Simulation summary

In the lab, ZnSe (F-43m) shows a volume of 22.76 Å³/atom (diffraction). At the DFT-PBEsol level, ZnSe shows a volume per atom of 22.3 Å^3/atom.

In the lab, unstrained C (diamond, Fd-3m) shows a band gap of 5.4 eV (300 K). According to DFT-PBE, C (space group Fd-3m) (+0.8% biaxial strain in the (001) plane) has a calculated energy gap of 3.87 eV.

Experimentally, unstrained ZnO (P63mc) has a volume of 11.90 Å³/atom (293 K, diffraction). At the RPBE level, B3 ZnO ((111)-plane biaxial strain: +4.5%) shows a volume per atom of 13.5 Å^3/atom.

Measurements on CsI (Pm-3m) find a volume of 47.62 Å³/atom (diffraction). According to DFT-PBEsol, rock-salt CsI has a volume per atom of 55.9 Å^3/atom.

At the DFT-r2SCAN level, Mg3Sb2 (space group P-3m1) (-1.5% uniaxial deformation along [11-20], cell otherwise fixed) shows a calculated Eg^dir of 1.772 eV.

According to AM05, wurtzite AlP (space group P6_3mc) has a volume per atom of 20.5 Å^3/atom.

At the DFT-PBEsol level, YInN2 (space group R-3m) shows a θD from elastic constants of 517.6 K.

At the DFT-PBE level, BAlP2 (space group P3m1) shows a volume per atom of 16.2 Å^3/atom.